At the HSE06+D3 level, P2Se5 (space group P21/c) shows a V/N of 24.8 A^3/atom. In experiments on P2Se5 (P21/c), the volume is 26.97 Å³/atom (295 K, diffraction).